AM05 predicts that cubic Au2HfMg (space group Fm-3m) has a cell volume per atom of 18.0 Å³ per atom. HSE06+D3(BJ) gives monoclinic aluminum sulfide (space group C2/m) ((001)-plane biaxial strain: -1%) a cell volume per atom of 21.3 Å³ per atom. HSE06 hybrid DFT gives Ga2Al2As2PSb (space group P2) a calculated lowest direct band-gap energy E_dir of 1.142 eV. r2SCAN meta-GGA predicts that trigonal TiNb2TaN4 (space group P3m1) has a DOS near E_F (about ±0.2 eV) of 0.328 states/eV per atom. HSE06 hybrid DFT predicts that monoclinic BaLiBO3 (space group C2/m) has a calculated energy band gap of 5.81 eV. HSE06 hybrid DFT predicts that tetragonal BeHg2MgTe4 (space group P-4m2) (remark: without LO-TO splitting) has a highest optical phonon frequency at Γ of 427 cm^-1. r2SCAN meta-GGA gives tetragonal AlZr2Sc (space group P4/mmm) a cell volume per atom of 21.0 Å³ per atom. r2SCAN meta-GGA gives tetragonal Pd2NiTi (space group P4/mmm) (at a pressure of 9 GPa) a cell parameter a of 3.772 Å, a c-axis length of 3.694 Å, a theoretical density of 10.09 g/cm^3, a nearest-neighbor distance averaged over all atoms of 2.640 Å, a minimum first-shell distance around Ni of 2.640 Å and a longest center-to-vertex distance in the Ni coordination polyhedron of 2.667 Å. MACE-MPA-0 (machine-learned potential) gives AgZnGaSe3 (space group Cm) a cell volume per atom of 25.2 Å³ per atom. As measured, Mg2GeO4 (Fd-3m) has a refractive index of 1.768 (spinel, at 589 nm). HLE16 gives spinel magnesium orthogermanate a mean high-frequency relative permittivity of 2.903, a direction-averaged n(0) of 1.704 and a Δn (n_e − n_o) of 0.000. r2SCAN meta-GGA predicts that rhombohedral barium hexafluorostannate (space group R-3m) has a heat of formation of -3.36 eV/atom. DFT (PBEsol) predicts that cubic CdScLaMg (space group F-43m) (+2% strain applied along the [100] axis) (remark: without LO-TO splitting) has a highest optical phonon frequency at Γ of 217 cm^-1. r2SCAN meta-GGA gives ScAsS3Se (space group P1) (remark: doubtful) a total (electronic + ionic) dielectric constant of 16.6. Experiment gives HfGeSe (P4/nmm) a volume of 18.61 Å³/atom (diffraction). HISS predicts that tetragonal HfGeSe (space group P4/nmm) has a cell volume per atom of 18.6 Å³ per atom. DFT (PBEsol) predicts that trigonal Sn2NbSr3O9 (space group P-3m1) has a DOS near E_F (about ±0.4 eV) of 0.425 states/eV per atom. Measurements on GeTe (Fm-3m) find a volume of 26.81 Å³/atom (diffraction). DFT (PBEsol) predicts that rhombohedral germanium telluride has a cell volume per atom of 26.2 Å³ per atom. PBEsol+DMFT predicts that cubic NiTaSi (space group F-43m) ((001)-plane biaxial strain: -1%) has a calculated energy band gap of 0.00 eV. In the lab, In2Ge2O7 (C2/m) shows a volume of 12.73 Å³/atom (300 K, diffraction). r2SCAN meta-GGA predicts that cubic indium germanate (space group Fd-3m) has a cell volume per atom of 10.5 Å³ per atom. r2SCAN meta-GGA predicts that orthorhombic Mg4N2Se (space group Cmcm) has a theoretical density of 3.465 g/cm^3, a nearest-neighbor distance averaged over all atoms of 2.199 Å, a cell parameter a of 3.342 Å, a b-axis lattice constant of 10.95 Å, a c-axis length of 10.70 Å and a mean radius of the first coordination shell around the magnesium site of 2.200 Å. In the lab, S (R-3) at ambient pressure shows a volume of 23.56 Å³/atom (183 K, diffraction). vdW-DF3-opt1 predicts that rhombohedral sulfur (space group R-3) (at a pressure of 1 GPa) has a cell volume per atom of 20.6 Å³ per atom. HSE06 hybrid DFT gives rock-salt HfC (space group Fm-3m) (+1% biaxial strain in the (111) plane) a calculated energy band gap of 0.00 eV. B3LYP+SOC predicts that CoSb2-type iridium pernitride (+1.5% strain applied along the [100] axis) has a cell volume per atom of 9.5 Å³ per atom. DFT-LDA gives monoclinic Pd5Ge (space group C2/m) a calculated energy band gap of 0.00 eV. r2SCAN meta-GGA gives trigonal Al9RhMo2 (space group P312) a cell volume per atom of 14.9 Å³ per atom. rSCAN predicts that cubic AuSrBaP (space group F-43m) has a calculated energy band gap of 0.81 eV. vdW-DF-cx predicts that LaCuAl6 (space group P4/mmm) (remark: doubtful: it includes the strain energy of another functional's geometry) has a heat of formation of -0.29 eV/atom. r2SCAN meta-GGA gives ZnTi2N MAX phase ((0001)-plane biaxial strain: -1%) a minimum optical phonon frequency ω_min at the Γ point (imaginary modes negative) of 85.20 cm^-1. LDA+SOC predicts that Mo5Ru (space group P4/mmm) has a DOS near E_F (about ±0.2 eV) of 1.065 states/eV per atom. HSE06 hybrid DFT predicts that Ba2Au2Sn (space group Immm) has a DOS near E_F (about ±0.2 eV) of 0.251 states/eV per atom, an isotropic shear modulus μ (Hill approximation) of 17.06 GPa, an E_Hill of 45.08 GPa, a ν_VRH of 0.321, a longitudinal sound velocity v_l (polycrystalline) of 2.752 km s⁻¹ and a shear sound speed (polycrystalline) of 1.413 km s⁻¹. HSE06 hybrid DFT predicts that BaMg2Cu2 (space group I4/mmm) (on the lattice of CaMg2Cu2) (remark: without LO-TO splitting) has a highest optical phonon frequency at Γ of 284 cm^-1. PBEsol+D3(BJ) predicts that CsPS3 (space group Immm) (remark: doubtful: it relaxed to a cell whose proportions differ from the given one's by over 8%) has a cell volume per atom of 26.3 Å³ per atom. r2SCAN+rVV10 gives Nb3W3AlSn (space group R3) a calculated energy band gap of 0.00 eV.